DFT results

Task: estimate the r2SCAN meta-GGA result for trigonal Tc2Ti4C5 [P-3m1].
Answer: electron-phonon resistivity at 300 K 67.3 μΩ cm

Q: What does derived from G₀W₀@r2SCAN give for trigonal SnGaSrH [P3m1]?
A: The computed G₀W₀ quasiparticle band gap is 1.04 eV.

Q: What does r2SCAN meta-GGA give for CsZn4SnAs2 [P-6m2]?
A: The crystal density is 5.64 g/cm³, the energy relative to competing phases is 58 meV/atom, the E_coh is 2.21 eV atom⁻¹ and the density of states at the Fermi energy is 0.19 per eV per atom.

Q: What does PBEsol, Reuss's bound at 300 K give for hexagonal Zn3Ag [P6_3/mmc]?
A: The Reuss lower bound on the bulk modulus at T = 300 K from GGA-PBEsol is 95 GPa.

Experiment gives Pr4O4Se3 (Amm2) a band gap of 1.87 eV (diffuse reflectance).
Q: What does HSE06 hybrid DFT give for orthorhombic Pr4O4Se3 [Amm2] (remark: 4f levels left out)?
A: The computed smallest valence-to-conduction band separation at the same k-point is 2.28 eV.

Task: estimate the r2SCAN+rVV10 result for triclinic PbAlO2H2F3 [P-1].
Answer: E_form -2.47 eV atom⁻¹

Q: What does rev-vdW-DF2 give for CaPbBr4 [P21212]?
A: The E_form is -1.49 eV atom⁻¹.

Task: estimate the r2SCAN meta-GGA result for tetragonal Ga3MgGe [P4/nmm].
Answer: solar-weighted absorptance of a planar surface 22 %, LSPR quality factor −ε′/ε″ (λ = 250 nm) 3.32, power reflection coefficient at 250 nm 84 % and visible light transmittance of a film 10 nm thick 6 %